{"formula": "ZnLi3", "sg": "Fm-3m, No. 225", "case": "using the Li3Au cell parameters", "xc": "PW91", "DOS within ~0.2 eV of EF [states/eV per atom]": 0.451, "mean Fermi speed [10⁵ m/s]": 7.455, "shear modulus (VRH average) [GPa]": 9.88, "Young's modulus (Voigt–Reuss–Hill average) [GPa]": 26.61, "C11 [GPa]": 31.90, "C12 [GPa]": 27.19}
{"formula": "VScSi2", "sg": "Pmma, No. 51", "xc": "PW91", "DOS within ~0.2 eV of EF [states/eV per atom]": 0.879}
{"formula": "L21 GaMnCo2", "measured": "ordered moment 3 μB (L21, for Mn)", "xc": "DFT (PBE)", "DOS within ~0.2 eV of EF [states/eV per atom]": 0.532, "mean Fermi speed [10⁵ m/s]": 1.945, "spin polarization near EF [%]": 75.85, "largest on-site spin moment [Bohr magnetons]": 2.665}
{"formula": "Pt3PdSi4", "sg": "Amm2, No. 38", "xc": "DFT (PBE)", "DOS within ~0.2 eV of EF [states/eV per atom]": 0.146}
{"formula": "RuNiCu", "sg": "I4mm", "xc": "DFT (PBE)", "DOS within ~0.2 eV of EF [states/eV per atom]": 1.190, "mean Fermi speed [10⁵ m/s]": 2.930}
{"formula": "Hg4SSeTe2", "sg": "Pmm2", "xc": "DFT (PBE)", "remark": "doubtful", "DOS within ~0.2 eV of EF [states/eV per atom]": 0.482}
{"formula": "face-centered cubic Co", "measured": "Young's modulus 199.7 GPa (β (fcc), 298 K), C11 225 GPa (298 K); Co (hcp, P63/mmc): shear modulus 76.4 GPa", "xc": "DFT (PBE)", "DOS within ~0.2 eV of EF [states/eV per atom]": 1.188, "mean Fermi speed [10⁵ m/s]": 3.697, "spin polarization near EF [%]": -74.44, "shear modulus (VRH average) [GPa]": 101.3, "Young's modulus (Voigt–Reuss–Hill average) [GPa]": 262.0, "C11 [GPa]": 291.9}
{"formula": "Ca2In3As3", "sg": "P4mm", "xc": "DFT-LDA", "DOS within ~0.2 eV of EF [states/eV per atom]": 0.281}
{"formula": "Pt3Te2", "case": "two-dimensional crystal", "xc": "revPBE", "remark": "doubtful", "DOS within ~0.2 eV of EF [states/eV per atom]": 0.349}
{"formula": "TaSbF", "sg": "P3m1", "xc": "PBE+D3(BJ)", "DOS within ~0.2 eV of EF [states/eV per atom]": 0.369, "mean Fermi speed [10⁵ m/s]": 5.914}
{"formula": "ScLaGe", "sg": "I4/mmm, No. 139", "xc": "DFT-LDA", "DOS within ~0.2 eV of EF [states/eV per atom]": 1.293}
{"formula": "SnCuPd2", "sg": "P21/m, No. 11", "xc": "DFT (PBEsol)", "DOS within ~0.2 eV of EF [states/eV per atom]": 0.352}
{"formula": "SiGe", "sg": "P63/mmc, No. 194", "xc": "DFT-LDA", "DOS within ~0.2 eV of EF [states/eV per atom]": 0.356, "shear modulus (VRH average) [GPa]": 32.41, "Young's modulus (Voigt–Reuss–Hill average) [GPa]": 86.22, "E − E(Imm2) [meV/atom]": 337.2}
{"formula": "PtCoSi2", "sg": "Pmn21, No. 31", "xc": "r2SCAN meta-GGA", "DOS within ~0.2 eV of EF [states/eV per atom]": 0.178}
{"formula": "alpha-Hf", "xc": "PBEsol+U", "DOS within ~0.2 eV of EF [states/eV per atom]": 0.821, "mean Fermi speed [10⁵ m/s]": 3.508}
{"formula": "ReMoS4", "case": "two-dimensional crystal", "xc": "DFT (PBEsol)", "DOS within ~0.2 eV of EF [states/eV per atom]": 0.493}